Simulation summary

SRO [Imma, #74] by DFT-PBEsol => cell volume per atom 11.9 Å³/atom; vs experiment: SrRuO3 (Pnma): volume 12.08 Å³/atom (diffraction)